* Cl<sub>9</sub>Cs<sub>3</sub>PbSr<sub>2</sub> (P-3m1): DFT (PBEsol) formation enthalpy -2.08 eV atom⁻¹
* 1T-platinum(IV) sulfide (P-3m1), isolated sheet, 2-layer stack: DFT (PBE) VBM depth below vacuum 5.57 eV
* RuPt (Pmn21), (100) surface, 8.2 Å film: optB88-vdW (remark: doubtful: it includes the strain energy of another functional's geometry) E<sub>surf</sub> 2.70 J m⁻²
* WSiC2 (R3m), (11-20) surface, 9.3 Å film: DFT (r2SCAN) electronic DOS in a window of about ±0.2 eV centered on the Fermi energy 0.362 states/eV per atom
* MoSeTe, isolated sheet: DFT (PBE) (remark: doubtful) electron affinity 3.89 eV
* S<sub>4</sub>Se<sub>2</sub>W<sub>3</sub> (Cm): PBE+D3(BJ) a-axis lattice constant 12.45 Å, unit-cell edge length b 3.199 Å, length of lattice vector c 9.625 Å, ρ<sub>calc</sub> 8.503 g/cm³, mean nearest-neighbour (NN) spacing 2.433 Å, interaxial angle β in the conventional cell 121.4 degrees
* iron sesquioxide (Fe<sub>2</sub>O<sub>3</sub>) (R-3c): CHGNet 0.3.0 (machine-learned potential) cell volume per atom 10.7 A^3/atom [measured: volume 10.04 Å³/atom (diffraction)]
* GePdPtSi (Pmc2<sub>1</sub>), (110)-oriented surface, film thickness 9.3 Å: DFT (PBEsol) mean nearest-neighbour (NN) spacing 2.440 Å, film thickness (nucleus to nucleus) 8.356 Å, shortest interatomic distance d<sub>min</sub> 2.390 Å
* InN<sub>2</sub>Sc (Pmm2), tin atom occupying an indium lattice site (Sn<sub>In</sub>) (site 1 of 3), substituted fraction x = 1/6: DFT (PBEsol) energy of substitution 0.84 eV
* S<sub>2</sub>Se<sub>3</sub>Sn<sub>5</sub> (R-3m), (11-20)-oriented surface, film thickness 8.4 Å: PW91 electron affinity 3.79 eV
* molybdenum mononitride (MoN) (P6<sub>3</sub>/mmc), (10-10)-oriented surface, film thickness 7.4 Å: DFT (PBEsol) mean nearest-neighbour (NN) spacing 2.102 Å, film thickness (nucleus to nucleus) 6.259 Å, shortest interatomic distance d<sub>min</sub> 2.085 Å
* wurtzite GaP (P63mc), (10-10) surface, 16.6 Å film: DFT (r2SCAN) calculated lowest direct bandgap 1.774 eV [measured: GaP (P63mc): band gap 2.19 eV (nanostructure, film, 10 K, photoluminescence excitation)]
* dibarium nitride (Ba<sub>2</sub>N) (R-3m), (11-20)-oriented surface, film thickness 5.9 Å: DFT (r2SCAN) E<sub>vac</sub> − E<sub>F</sub> 2.10 eV
* PtCuO2 (Pmna), (110) surface, 4.9 Å film: DFT (r2SCAN) (remark: doubtful: it includes the strain energy of another functional's geometry) E<sub>surf</sub> 1.44 J m⁻²
* Ag<sub>4</sub>S<sub>4</sub>Ti (I-42m), (100)-oriented surface, film thickness 8.8 Å: DFT (PBEsol) electron affinity 4.78 eV
* Al<sub>10</sub>MoNb (R-3), silicon atom occupying an aluminum lattice site (Si<sub>Al</sub>) (next to 9 Al and 3 Mo), substituted fraction x = 1/40: DFT (r2SCAN) electronic DOS in a window of about ±0.4 eV centered on the Fermi energy 0.208 states/eV per atom
* CCrMoN (P-6m2): DFT (PBEsol) incompressibility 371 GPa
* Ga<sub>3</sub>In<sub>9</sub>S<sub>5</sub>Se<sub>6</sub>Te (P31m): PBE+D3 (remark: doubtful: it includes the strain energy of another functional's geometry) E<sub>mix</sub> (ref. In<sub>3</sub>GaSe<sub>2</sub>S<sub>2</sub> and In<sub>3</sub>GaSe<sub>2</sub>Te<sub>2</sub>, both P3m1) -0.232 meV/atom
* ZnIn2Se4 (I-4), neutral Zn-on-In antisite (site 1 of 2), 35-atom cell: DFT (PBEsol) calculated largest gap near E<sub>F</sub> 0.940 eV, calculated highest occupied to lowest unoccupied eigenvalue gap 0.000 eV [measured: undoped ZnIn2Se4 (defect chalcopyrite, I-4): band gap 1.82 eV (298 K)]
* CdO<sub>4</sub>Zn<sub>3</sub> (P3m1), neutral oxygen vacancy defect (Vac<sub>O</sub>) (site 1 of 4), 32-site supercell, all Δμ = 0 relative to the elemental phases: SevenNet-l3i5+D3(BJ) (machine-learned potential) defect formation enthalpy ΔH<sub>f</sub> 4.17 eV
* In<sub>9</sub>KNi<sub>2</sub> (P6/mmm), neutral nickel vacancy defect (Vac<sub>Ni</sub>), 24 atoms per supercell: DFT (PBEsol) electronic DOS in a window of about ±0.4 eV centered on the Fermi energy 0.380 states/eV per atom
* AlGa (Cm), (010)-oriented surface, film thickness 8.9 Å: DFT (PBE) (remark: doubtful: it includes the strain energy of another functional's geometry) E<sub>surf</sub> 0.69 J m⁻²
* GeSnO4 (Cmmm): revPBE+D3 (remark: doubtful: it includes the strain energy of another functional's geometry) formation enthalpy -1.55 eV atom⁻¹
* Ge<sub>2</sub>Si (I-4m2), neutral silicon vacancy defect (Vac<sub>Si</sub>), supercell of 30 atoms, under silicon-rich conditions: WC (remark: doubtful: it includes the strain energy of another functional's geometry) defect formation enthalpy ΔH<sub>f</sub> 2.72 eV
* C<sub>2</sub>MnNb (P6<sub>3</sub>/mmc), (10-10)-oriented surface, film thickness 12.2 Å: DFT (r2SCAN) (remark: doubtful: it includes the strain energy of another functional's geometry) E<sub>surf</sub> 2.10 J m⁻²
* Nb<sub>3</sub>Ta (Fm-3m), (110)-oriented surface, film thickness 9.3 Å: DFT (PBEsol) E<sub>surf</sub> 2.37 J m⁻²
* CaGa<sub>4</sub>O<sub>7</sub> (C2/c): DFT (PBE) average nearest-neighbor distance around Ga (CN = 4) 1.870 Å
* Ge<sub>2</sub>SbScTe<sub>5</sub> (P3m1), neutral antimony vacancy defect (Vac<sub>Sb</sub>), 36 atoms per supercell: rev-vdW-DF2 mean outward displacement of first-shell atoms from the defect site -0.101 Å, maximum atomic displacement in the host lattice 0.214 Å
* GeS<sub>2</sub>Sb<sub>2</sub>Te<sub>2</sub> (R3m): r²SCAN+rVV10 (remark: doubtful: the gap is so narrow that the bands may be crossed or inverted) calculated lowest direct bandgap 0.137 eV
* C<sub>5</sub>TiZr<sub>4</sub> (C2/m), neutral carbon vacancy defect (Vac<sub>C</sub>) (next to 2 Ti and 4 Zr), 30 atoms per supercell: vdW-DF-C09 (remark: doubtful) electronic DOS in a window of about ±0.4 eV centered on the Fermi energy 0.206 states/eV per atom
* TaRu2Al (P4/mmm), (110) surface, 4.4 Å film: PET-MAD-S 1.6 (machine-learned potential) E<sub>surf</sub> 2.64 J m⁻²
* Ba2LaNbO6 (C2/m): DFT (PBE) cell volume per atom 16.5 A^3/atom [measured: volume 15.61 Å³/atom (300 K, diffraction)]